Calculated properties

Compound  Symmetry  System  Theory  Calculated energy band gap [eV]  measured
InCu2ScO4  #164  +1% (0001) biaxial strain  DFT-PBE  0.5  -
Bi2O2Se  #139  -  DFT-PBEsol  0.4  -
SnSSe  -  freestanding sheet  WC  0.9  -
In2Ga2SSe3  P3m1  -  HSE06@PBE  1.0  -
ordered Ta0.5Nb0.5C  #174  -2.4% (0001) biaxial strain  DFT-PBEsol  0.0  -
SiO2  #46  -1% (001) biaxial strain  HSEsol  7.5  unstrained SiO2 (amorphous, fused silica): band gap = 9.0 eV (298 K)
ordered Hf0.5Ti0.5O2  #11  +1.2% uniaxial deformation along [010]  DFT-PBEsol  2.8  Hf0.5Ti0.5O2 (orthorhombic, Pbcn): optical gap = 3.42 eV (film, annealed, indirect allowed transition, XPS Hf:Ti 0.38:0.62, optical absorption)
Si3GeSn2  Imm2  +2% biaxial strain in the (001) plane, other dimensions held  RPBE  0.0  -
ReW2TaSe8  #187  -  DFT (LDA)  0.0  -
AgAl  #65  lattice parameters set to IrAg values  r2SCAN+rVV10  0.0  -
Al2Li3  #166  +3% (0001) biaxial strain  RPBE  0.0  -
Zr3Sr2BaO9  #123  -  HSE06@PBE  5.1  -
Cu3Ti4YO12  #204  +1.6% uniaxial deformation along [111]  DFT-HSE06  0.0  -
Al6O  #166  -  DFT (LDA)  0.0  -
B2 YRh  Pm-3m  -  DFT (LDA)  0.0  -
AlGa6P2As5  #160  +2% uniaxial deformation along [0001]  DFT-HSE06  1.6  -
Sn2CdZn3O8  #6  -2.4% uniaxial deformation along [001]  DFT-PBEsol  0.8  -
Pb5C4Ge  #160  at a pressure of 5 GPa  DFT-PBEsol  0.0  -
Ti3Zr2HfN6  #12  -  DFT-PBEsol  0.0  -
BiAgPCl  -  freestanding sheet, under an in-plane biaxial strain of -1%  DFT-PBEsol  0.0  -
NbLiP3O10H  #5  lattice parameters set to LiVP3O10H values  DFT-PBE  0.0  -
ordered Zr0.25Ti0.75O2  #8  -  DFT (LDA)  2.8  -
ordered W0.5Mo0.5S2  #187  -  WC  0.8  W0.5Mo0.5S2 (alloy, P63/mmc): band gap = 1.4 eV (photoluminescence at ambient conditions)
GaIn2NAs2  #156  at a pressure of 4.5 GPa  DFT-PBE  0.0  -